Simulation summary

rhombohedral PdPbF6 (R-3, no. 148)
functional: optB88-vdW
calculated Eg: 1.57 eV

luzonite-type In0.25Ga0.75As
functional: PBEsol
formation energy: -0.27 eV atom⁻¹

LiAgPb2I6 (R3), at 6 GPa
functional: r²SCAN+SOC
volume: 31.7 Å3/atom

monoclinic CsCu3S2 (C2/m, no. 12), in the TlCu3S2 lattice
functional: HSE06
calculated minimum vertical band gap: 1.888 eV

cubic LiTaPtHg (F-43m, no. 216)
functional: HSE06
calculated minimum vertical band gap: 1.620 eV

L10 NiFe (P4/mmm, no. 123), uniaxial strain ∥ [100]: -3%
functional: PBEsol
volume: 10.6 Å3/atom
measured: unstrained NiFe (P4/mmm): volume 11.49 Å³/atom (diffraction)

CdZnPb2As4 (I-4)
functional: r²SCAN
remark: without LO-TO splitting
highest phonon wavenumber at q = 0 (without LO–TO splitting): 218 cm⁻¹

Cu3Zn5 (Cmmm)
functional: LDA
average DOS within approximately ±0.2 eV of the Fermi level: 0.239 states/eV per atom

orthorhombic Bi2SSe2 (Pnnm, no. 58)
functional: MACE-MPA-0 (machine-learned potential)
volume: 31.5 Å3/atom

trigonal NaLiHfF6 (P312, no. 149)
functional: PBEsol
calculated Eg: 7.68 eV

rhombohedral Hg3BeSe2Te2 (R3m, no. 160)
functional: r²SCAN
volume: 29.4 Å3/atom

rhombohedral LaCuO3 (R-3c, no. 167), -1% equibiaxial strain in (10-10)
functional: PET-OMAD-S (machine-learned potential)
remark: without LO-TO splitting
highest phonon wavenumber at q = 0 (without LO–TO splitting): 542 cm⁻¹

rhombohedral ScInAl2N4 (R-3m, no. 166), under biaxial strain of -3.6% in the (0001) plane, other dimensions fixed
functional: LDA
calculated Eg: 1.12 eV

rhombohedral LiAuH2 (R-3m, no. 166), uniaxial strain ∥ [11-20]: -3%
functional: MACE-MPA-0 (machine-learned potential)
E_strained − E_unstrained: 0.946 meV per atom
uniaxial stress σ (positive in tension): -0.911 GPa

trigonal HfTi5C6 (P-3m1, no. 164)
functional: PET-OMat-S (machine-learned potential)
lowest q = 0 optical phonon frequency ν_opt (minus sign if imaginary): 95.29 cm⁻¹

tetragonal YHfTaO6 (P42nm, no. 102)
functional: r²SCAN
volume: 12.9 Å3/atom

orthorhombic ordered Na0.8Li0.2I (Immm, no. 71)
functional: r²SCAN
directionally averaged hole effective mass (harmonic mean): 0.822 m_e

tetragonal LaMoN2 (P4/mmm, no. 123)
functional: LDA
average DOS within approximately ±0.2 eV of the Fermi level: 0.330 states/eV per atom
average Fermi velocity: 6.575 10⁵ m/s

orthorhombic Ga3AlAs2Sb2 (Pmm2, no. 25)
functional: optPBE-vdW
formation energy: -0.25 eV atom⁻¹

tetragonal CaAg5Si (P4/mmm, no. 123)
functional: PBEsol
remark: without LO-TO splitting
highest phonon wavenumber at q = 0 (without LO–TO splitting): 273 cm⁻¹

tetragonal B3N2P (I-4m2, no. 119), uniaxial strain ∥ [100]: +3%
functional: PBEsol
remark: doubtful
c-axis lattice thermal conductivity at 300 K: 102.5 W/(m K)

monoclinic AuBiO2 (P21/m, no. 11)
functional: M06-2X
calculated Eg: 4.44 eV

hexagonal AlLaSn (P63/mmc, no. 194)
functional: HSE06
remark: doubtful
average DOS within approximately ±0.2 eV of the Fermi level: 0.141 states/eV per atom

trigonal HfZr3CN3 (P3m1, no. 156)
functional: SevenNet-l3i5 (machine-learned potential)
volume: 12.4 Å3/atom

Y2SnMoO8 (I-4)
functional: PBEsol
compression modulus: 137 GPa

tetragonal RePt8 (I4/mmm, no. 139)
functional: PBEsol
volume: 15.0 Å3/atom

trigonal CrGa2S4 (P-3m1, no. 164), -1.5% equibiaxial strain in (0001)
functional: rVV10
volume: 20.2 Å3/atom

Ca4Pt (P2/m)
functional: HSE06
average DOS within approximately ±0.2 eV of the Fermi level: 0.534 states/eV per atom

monoclinic Au2MgSiSe2Te2 (C2, no. 5), in the Au2CdSiSe2Te2 lattice
functional: PBEsol
remark: without LO-TO splitting
highest phonon wavenumber at q = 0 (without LO–TO splitting): 382 cm⁻¹

orthorhombic Au2SnSSe2 (Cmc21, no. 36)
functional: PBEsol
lowest q = 0 optical phonon frequency ν_opt (minus sign if imaginary): 23.63 cm⁻¹

rhombohedral KCuF2 (R-3m, no. 166)
functional: PBEsol
effective mass of electrons: 1.14 m_e

cubic BaSrWAlO6 (F-43m, no. 216)
functional: WC
average DOS within approximately ±0.4 eV of the Fermi level: 0.430 states/eV per atom
alloy formation enthalpy from the Fm-3m parent compounds Ba2WAlO6 and Sr2WAlO6: 8.154 meV per atom